DFT results

Q: What does r²SCAN+rVV10 give for C4H7I2NS2 (space group Cc)?
A: The S 3p electron count per atom (filled states) is 4.0, the barycentre of the filled part of the S 3p band referenced to the valence band edge E_v is -2.72 eV, the I 5p electron count per atom (filled states) is 5.1 and the barycentre of the filled part of the I 5p band referenced to the valence band edge E_v is -1.18 eV.

Q: What does r²SCAN+rVV10 give for NpSc₃Na₃Se₈ (space group R3̄m, rhombohedral)?
A: The largest on-site spin moment (sphere-integrated) is 3.04 μB.

Task: estimate the r²SCAN shifted to the HSE06 gap result for RhNaF₆ (space group C2/m, monoclinic).
Answer: n_∞ 1.70, ε_∞ 2.90, index of refraction n for 589 nm light 2.02, birefringence in the long-wavelength limit 0.035, double refraction for 589 nm light 0.917 and E_onset (direct absorption, α = 1/μm) 1.95 eV

Task: estimate the r²SCAN+U result for CaFeV(P2O7)2 (space group P1).
Answer: effective hole mass 6° away from the [111] direction 11 m_0 and hole effective mass at 27° from the a* axis 17 m_0

Q: What does r2SCAN meta-GGA give for RhCuO₂ (space group P6₃/mmc, hexagonal)?
A: The ∂E_g/∂p is 5.5 meV/GPa, the calculated slope of E_g versus the natural logarithm of volume is -0.95 eV, the calculated logarithmic volume derivative of the minimum direct bandgap is -0.22 eV and the B is 173 GPa.

Q: What does r2SCAN meta-GGA give for Al₄Ni₁₃Y₆ (space group Im3̄m, cubic)?
A: The CIELAB lightness L* is 81, the color coordinate a* is 0.00, the b* coordinate in CIELAB colour space is 8 and the CIELAB chroma is 8.

Q: What does r2SCAN meta-GGA give for Hf2CrAl3 (space group R-3m)?
A: The plasma frequency ω_p is 2.28 eV, the rms Fermi velocity ⟨v_F²⟩^(1/2) is 2.39 ×10⁵ m/s, the ρλ is 24.2 ×10⁻¹⁶ Ω m², the lowest plasma frequency ω_p is 2.10 eV, the largest principal value of ω_p is 2.62 eV and the resistivity–mean free path product along the best axis is 19.8 ×10⁻¹⁶ Ω m².

Task: estimate the r2SCAN meta-GGA result for Sr₂LiGe₃ (space group Fddd, orthorhombic).
Answer: zz component of the Li electric-field-gradient tensor in its principal axis system 0.21 ×10²¹ V/m², EFG asymmetry parameter η at the Li site 0.05, absolute value of the nuclear quadrupole coupling constant of lithium 0.201 MHz and maximum lithium nuclear quadrupole resonance (NQR) frequency 0.101 MHz

Task: estimate the r2SCAN meta-GGA result for Ba3Ag4Al7 (space group C2/m).
Answer: ρλ along the worst axis 46.9 ×10⁻¹⁶ Ω m²

Task: estimate the r²SCAN + spin-orbit coupling result for RbAg2AuS2 (space group C2/m).
Answer: valence-band spin-splitting energy 0.00 meV, linear-in-k valence-band spin-splitting parameter 0.00 eV Å, conduction-band spin splitting 0.00 meV and spin-splitting coefficient α_CB 0.00 eV Å

Task: estimate the r2SCAN meta-GGA result for PdTeSe (space group Pmn2₁, orthorhombic) (remark: metallic, and in good metals electrons carry most of the heat).
Answer: electronic thermal conductivity from the Wiedemann–Franz law at 300 K 13 W m-1 K-1, B/G 5.01, longitudinal elastic wave velocity (v_l) 3.61 km s⁻¹, shear wave velocity 1.43 km s⁻¹, average sound velocity 1.62 km s⁻¹, Debye temperature 169 K and lower limit of lattice thermal conductivity 0.44 W m-1 K-1
In the lab, PdTeSe (alloy, CdI2-type 1T, Se/Te disordered, P-3m1) shows a Debye temperature of 213 K (calorimetric, specific heat).

Task: estimate the r2SCAN meta-GGA result for PbAu₂Yb₂ (space group P4/mbm, tetragonal).
Answer: Yb 5d electron count per atom (filled states) 1.9, Yb 5d-band center vs. E_F (occupied states) -3.42 eV, Yb 4f electron count per atom (filled states) 13.7, Yb 4f-band center vs. E_F (occupied states) -0.30 eV, Au 5d electron count per atom (filled states) 9.6 and Au 5d-band center vs. E_F (occupied states) -4.95 eV